First-principles data

indium nitride InN | HSE06 | formation energy from the elements: 0.05 eV per atom [measured: formation enthalpy = -4.8 kcal/mol (298 K)]
calcite-type VBO3 | PBE0 | cell volume per atom: 8.9 Å3/atom [measured: volume = 8.64 Å³/atom (diffraction)]
mixed-valence perovskite CsAuCl3 | r²SCAN0 | calculated direct band gap: 2.48 eV
hexagonal MnPtGa in P63/mmc | BLYP | Mn spin magnetic moment ms: 3.72 μB
α-LaC2 | BLYP | unit-cell parameter a: 4.034 Å | unit-cell edge length c: 6.627 Å [measured: a = 3.934, c = 6.572 Å (CaC2 type, 297 K, neutron diffraction)]
LiBaB9O15 in R-3c, No. 167 | r²SCAN0 | unit-cell parameter a: 10.964 Å | unit-cell edge length c: 16.993 Å [measured: a = 10.964, c = 17.033 Å (293 K, diffraction)]
ErFeO3 in Pnma | PBEsol+U (remark: on the crystal relaxed again in that, with a U of 3.5 eV on Fe) | clamped-ion dielectric permittivity ε(∞): 6.38
PbVO3Cl in Pnma, No. 62 | r²SCAN+rVV10 | calculated E_gap: 2.29 eV [measured: band gap = 2.25 eV (powder, diffuse reflectance)]
clinopyroxene CaFeSi2O6 | MS2 | cell volume per atom: 10.6 Å3/atom [measured: volume = 11.27 Å³/atom (diffraction)]
cubic CdF2 | OFR2 | zone-center TO phonon frequency: 222 cm-1 [measured: zone-centre TO phonon = 202 cm⁻¹ (fluorite, infrared-active F1u mode)]
rutile NiF2 | BEEF-vdW | unit-cell parameter a: 4.766 Å | unit-cell edge length c: 3.132 Å [measured: a = 4.65, c = 3.08 Å (rutile)]
rock-salt CsF in Fm-3m, No. 225 | PBE+D3 | unit-cell parameter a: 6.049 Å [measured: a = 6.01 Å (cF8)]
Ca5(BO3)3F in Cm, No. 8 | r²SCANh | calculated E_gap: 5.78 eV
chalcopyrite CdSiP2, using the r²SCAN-relaxed structure | DD-r²SCANH with spin-orbit coupling | calculated E_gap: 2.09 eV [measured: band gap = 2.2 eV]
L12-ordered CoPt3 | LDA | Co spin magnetic moment ms: 1.80 μB | Pt spin magnetic moment ms: 0.27 μB [measured: ordered moment = 1.64 μB (for Co, polarized neutron diffraction), ordered moment = 0.26 μB (for Pt, polarized neutron diffraction)]
cubic RuSe2 | vdW-DF-cx | calculated E_gap: 0.17 eV [measured: band gap = 0.76 eV (single crystal, optical absorption)]
sulvanite Cu3NbSe4 | r²SCAN+rVV10 | formation energy from the elements: -0.58 eV per atom
perovskite TbMnO3 | SCAN (remark: without LO-TO splitting) | highest optical phonon frequency at Γ: 645 cm-1 [measured: highest zone-centre phonon = 612.2 cm⁻¹ (powder, polarized micro-Raman at room temperature)]
sodium titanium oxide Na2Ti6O13 in C2/m, No. 12 | PBE | cell volume per atom: 12.5 Å3/atom [measured: volume = 12.20 Å³/atom (diffraction)]
CdI2-type MnI2 | revPBE+D3 (remark: D3 may have made this false) | calculated E_gap: 1.54 eV [measured: MnI2 (P-3m1): band gap = 4.4 eV (film, 1 layer, scanning tunnelling microscopy and spectroscopy)]
potassium vanadium oxide KV4O10 in Cmcm, No. 63 | PBEsol (remark: the same as without the splitting, since it is a metal in PBEsol) | highest phonon frequency as q → 0 including the nonanalytic term: 1058 cm-1
monoclinic Cu2GeS3 in Cc, No. 9 | RPBE | unit-cell parameter a: 6.572 Å | lattice parameter b: 11.461 Å | unit-cell edge length c: 6.615 Å | lattice angle β: 109.15 degrees [measured: a = 6.449, b = 11.319, c = 6.428 Å (on the paper's own axes)]
LiAlSi2O6 in C2/c | SCAN | unit-cell parameter a: 9.476 Å | lattice parameter b: 8.366 Å | unit-cell edge length c: 5.209 Å | lattice angle β: 110.41 degrees [measured: a = 9.474, b = 8.39, c = 5.219 Å (powder, 295 K, X-ray diffraction, on the paper's own axes)]
Li2MoO3(TeO3) in P21/c, No. 14, using the r²SCAN-relaxed structure | DD-RSH-CAM with spin-orbit coupling | calculated E_gap: 5.43 eV
NaCl-type KBr | r2SCAN | unit-cell parameter a: 6.615 Å [measured: a = 6.58 Å (rock-salt, powder X-ray diffraction)]
iron aluminum silicide Fe3Al2Si4 in Cmcm, No. 63 | PBEsol | formation energy from the elements: -0.52 eV per atom
c-BP | r²SCAN0 | bulk modulus B: 178 GPa [measured: bulk modulus = 173 GPa (zinc blende, elastic measurements)]
ScNi2 in Fd-3m | MS2 | formation energy from the elements: -0.47 eV per atom [measured: formation enthalpy = -129 kJ/mol (give or take 0.024, by direct synthesis calorimetry)]
tetragonal ADA (NH6AsO4) | r²SCANh | calculated direct band gap: 6.19 eV
rock-salt RbBr | r²SCAN+rVV10 | orientation-averaged shear modulus G: 7.47 GPa | orientation-averaged Young's modulus: 19.3 GPa | isotropic Poisson's ratio: 0.296 | C11: 40.4 GPa | C12: 3.5 GPa | C13: 3.5 GPa [measured: shear modulus = 6.46 GPa, Young's modulus = 16.71 GPa (NaCl structure, polycrystal, 298 K, Voigt-Reuss-Hill average of single-crystal constants, from single-crystal elastic constants), Poisson's ratio = 0.297 (rock salt, single crystal, 300 K, Hill average of measured single-crystal constants, ultrasonic pulse), C11 = 32.57 GPa (single crystal, 260 K), C12 = 4.95 GPa (NaCl structure, single crystal, 298 K, adiabatic, ultrasonic)]
hexagonal perovskite Ba5Nb4O15 | RPBE | unit-cell parameter a: 5.905 Å | unit-cell edge length c: 12.076 Å [measured: a = 5.79, c = 11.794 Å (powder XRD)]
ThOTe in P4/nmm, No. 129 | HSE06 (remark: it relaxed far from the starting structure) | unit-cell parameter a: 4.016 Å | unit-cell edge length c: 9.094 Å [measured: a = 4.117, c = 7.529 Å (100 K, diffraction)]